Computed values

BeSn$_2$ZnTe$_4$ (space group #12) by DFT (PBEsol) → a 14.03 Å, b lattice parameter 4.101 Å, unit cell dimension c 7.180 Å, calculated density 6.715 g/cm³, mean nearest-neighbour (NN) spacing 2.820 Å, conventional unit-cell parameter β 100.2 degrees
W$_2$Mo$_2$CrC$_5$ (space group #38), (001) plane strained biaxially by -3% by r2SCAN meta-GGA → a 2.715 Å, b lattice parameter 2.797 Å, unit cell dimension c 25.30 Å, calculated density 11.60 g/cm³, mean nearest-neighbour (NN) spacing 2.122 Å, shortest center-to-vertex distance in the C coordination polyhedron 2.067 Å
YCrGa$_5$ (space group #123), nonmagnetic calculation by DFT (PBEsol) → a 4.237 Å, unit cell dimension c 6.793 Å, calculated density 6.666 g/cm³, mean nearest-neighbour (NN) spacing 2.627 Å
RbCo$_2$O$_3$ (space group #166) by PBE+U → a 5.758 Å, unit cell dimension c 19.44 Å
YGe$_2$ (space group #141), (001) plane strained biaxially by -1% by r2SCAN meta-GGA → a 3.929 Å, unit cell dimension c 16.61 Å, calculated density 6.069 g/cm³, mean nearest-neighbour (NN) spacing 2.690 Å, shortest center-to-vertex distance in the Ge coordination polyhedron 2.501 Å, first-shell Ge bond distance (max.) 2.603 Å; vs experiment: unstrained YGe2 (ThSi2 type, I41/amd): a = 4.064, c = 13.669 Å (powder X-ray diffraction)
NbW3S4Se4 (space group Imm2) by r2SCAN+D3(BJ) → a 3.273 Å, b lattice parameter 25.38 Å, unit cell dimension c 5.665 Å, calculated density 7.682 g/cm³, mean nearest-neighbour (NN) spacing 2.456 Å, shortest center-to-vertex distance in the Nb coordination polyhedron 2.438 Å
L12 Pt3Ga (space group Pm-3m) by r2SCAN meta-GGA → a 3.911 Å, calculated density 18.18 g/cm³, mean nearest-neighbour (NN) spacing 2.765 Å, shortest center-to-vertex distance in the Ga coordination polyhedron 2.765 Å, first-shell Ga bond distance (max.) 2.765 Å; vs experiment: a = 3.892 Å (γ', AuCu3 type)
ordered Hf$_{1.5}$Zr$_3$Ti$_{1.5}$FeSe$_2$ (space group #157), pressurized to 3 GPa by r2SCAN meta-GGA → a 7.368 Å, unit cell dimension c 6.870 Å, calculated density 8.503 g/cm³, mean nearest-neighbour (NN) spacing 2.654 Å, shortest center-to-vertex distance in the Ti coordination polyhedron 2.774 Å, first-shell Ti bond distance (max.) 3.459 Å
ordered AgSbSe$_{0.5}$S$_{2.5}$ (space group #8) by r2SCAN meta-GGA → a 14.55 Å, b lattice parameter 3.805 Å, unit cell dimension c 9.562 Å, calculated density 4.647 g/cm³, mean nearest-neighbour (NN) spacing 2.485 Å, conventional unit-cell parameter β 109.4 degrees
C$_{18}$H$_{15}$NO$_2$ (space group #4) by HSE06+D3 → a 10.44 Å, b lattice parameter 6.073 Å, unit cell dimension c 10.63 Å, calculated density 1.370 g/cm³, mean nearest-neighbour (NN) spacing 1.164 Å, conventional unit-cell parameter β 94.16 degrees; vs experiment: a = 10.494, b = 6.123, c = 10.705 Å (single crystal, 193 K, single-crystal XRD, on the paper's own axes)
Mn$_2$GeAl (space group #123) by DFT (PBEsol) → a 2.909 Å, unit cell dimension c 5.739 Å, calculated density 7.164 g/cm³, mean nearest-neighbour (NN) spacing 2.482 Å
TaNi$_6$Cd (space group #123), (001) plane strained biaxially by -2% by r2SCAN meta-GGA → a 3.593 Å, unit cell dimension c 7.481 Å, calculated density 11.10 g/cm³, mean nearest-neighbour (NN) spacing 2.541 Å, shortest center-to-vertex distance in the Ni coordination polyhedron 2.541 Å, first-shell Ni bond distance (max.) 2.645 Å